Simulation summary

| formula | symmetry | system | functional | remark | result | observed |
|---|---|---|---|---|---|---|
| Ga2S2Se | I4_1md | - | r²SCAN | - | formation energy -0.78 eV per atom | - |
| Cu2InGa3Te8 | F222 | - | MACE-MPA-0 (machine-learned potential) | - | shear modulus (Hill average) 11.95 GPa; Young's modulus (Hill average) 31.15 GPa; highest zone-centre vibration of the computed cell 188.1 cm⁻¹; energy of mixing from CuGa2Te4 and CuIn2Te4 in the P-42m structure 3.552 meV/atom; Poisson's ratio (Hill average) 0.304; longitudinal speed of sound in a polycrystal 2.755 km/s | - |
| (010)-oriented CaMg3Zn surface | P2_1/m | 4.3 Å slab | r²SCAN | - | work function 3.12 eV | - |
| ScGa2AlO6 | C2/c | - | HSE06 | - | lattice constant a 9.403 Å; lattice constant b 8.888 Å; lattice constant c 5.198 Å; density 4.751 g/cm³; mean distance to the nearest neighbour 1.860 Å; β of the conventional cell 98.44 ° | - |
| Ca3Ru4Ge4 | I-43m | point defect Si_Ge, site fraction 1/12 | HSE06 | - | density of states within about 0.4 eV of the Fermi level 0.356 states/eV per atom | - |
| (11-20)-oriented SrNiAl2 surface | R3m | 10.5 Å slab | r²SCAN | doubtful | density of states within about 0.2 eV of the Fermi level 0.543 states/eV per atom | - |
| Y2RuFeSi2 | P-4m2 | - | TM | - | density of states within about 0.4 eV of the Fermi level 0.758 states/eV per atom | - |
| (0001)-oriented phenacite-type trigermanium tetranitride surface | - | 7.7 Å slab | LAK | - | calculated smallest direct gap 1.475 eV | - |
| WCuAl | P3112 | (0001) surface, 4.2 Å film | PBEsol | - | surface energy 1.84 J/m² | - |
| MgYPt6 | P4/mmm | point defect Y_Pt⁰ (next to 4 Mg and 8 Pt), 32-atom supercell, elemental reference states | r²SCAN | - | formation energy -1.46 eV | - |
| K3FeO2 | P4_12_12 | point defect S_O, site fraction 1/8 | PBEsol | - | lattice constant a 6.138 Å; lattice constant c 14.55 Å; mean distance from the doped site to its nearest neighbour 2.121 Å; change in volume per atom 4.828 % | - |
| Ag2Au3In | C2 | - | SevenNet-l3i5 (machine-learned potential) | - | shear modulus (Hill average) 10.89 GPa; Young's modulus (Hill average) 31.49 GPa; highest zone-centre vibration of the computed cell 128.8 cm⁻¹; energy of mixing from Ag5In and Au5In in the R32 structure -40.40 meV/atom; Poisson's ratio (Hill average) 0.446; longitudinal speed of sound in a polycrystal 2.869 km/s | - |
| (111)-oriented ZrCd3 surface | Pm-3m | 7.5 Å slab | HSE03 | - | work function 3.75 eV | - |
| Cd2SnGeP3As | P1 | - | PBEsol | - | volume 24.3 Å³ per atom | - |
| PtPd2Te6 | - | (11-20) thin film, ~10 Å thick ({10-10} of the parent hexagonal lattice) | PBEsol | - | work function 4.90 eV | - |
| Hf5Pd3 | P4/mmm | point defect Ni_Pd (site 1 of 2), site fraction 1/12 | HLE17 | - | density of states within about 0.4 eV of the Fermi level 0.871 states/eV per atom | - |
| In4Al3P3As4 | P1 | point defect As_In⁰ (site 2 of 4), 42-atom supercell, elemental reference states | HSE06 | doubtful: it includes the strain energy of another functional's geometry | formation energy 1.94 eV | - |
| (010)-oriented YAlN2 surface | Pna2_1 | 3.5 Å slab | r²SCAN | - | surface energy 1.37 J/m² | - |
| As3SeS2Cl3 | R3 | - | MACE-MPA-0+D3(BJ) (machine-learned potential) | - | volume 25.1 Å³ per atom | - |
| Cd7ZnS8 | Amm2 | point defect P_S (site 1 of 6), site fraction 1/16 | HSE06 | - | calculated gap between filled and empty levels 0.000 eV | - |
| MgHfN2 | I4_1/amd | point defect Ca_Mg, dopant: Ca, 25% | r²SCANh | - | calculated widest gap near the Fermi level 1.587 eV; calculated gap between filled and empty levels 1.587 eV | - |
| C40 tantalum digermanide | P6_422 | - | MVS | - | density of states within about 0.2 eV of the Fermi level 0.318 states/eV per atom | - |
| plutonium(III) bromide | Cmcm | - | optPBE-vdW | - | formation energy -1.96 eV per atom | formation enthalpy = -793.3 kJ/mol (298 K) |
| (11-20)-oriented rhombohedral LaNiO3 surface | - | 5.4 Å slab | HSEsol | - | calculated band gap 1.13 eV | bulk LaNiO3 (R-3c): band gap = 0 eV (a metal, no gap) |